Simulation summary

Compound  Space group  Method  Remark  Result  observed
cubic Ru5Rh3  Im-3m, No. 229  SevenNet-l3i5 (machine-learned potential)  -  C11 214.7 GPa; C12 255.4 GPa; C44 145.7 GPa  -
trigonal PtNiCu3  P3m1, No. 156  EAM (force field)  -  C11 101.8 GPa; C12 140.3 GPa; C13 67.69 GPa; C33 184.5 GPa; C44 18.54 GPa  -
fluorite-type nickel disilicide  -  GFN1-xTB (tight binding)  -  C11 95.96 GPa; C12 97.46 GPa; C44 17.49 GPa  -
cubic Pt (platinum)  Fm-3m, No. 225  DFT-PBEsol  doubtful  C11 358.2 GPa; C12 253.5 GPa; Poisson's ratio ν_H in the Hill approximation 0.393; v_L (polycrystal) 4.185 km s⁻¹  C11 346.7 GPa (fcc, 298 K), C12 250.7 GPa (single crystal, 300 K), Poisson's ratio 0.39 (298 K), longitudinal speed of sound 4080 m/s (fcc, 293 K)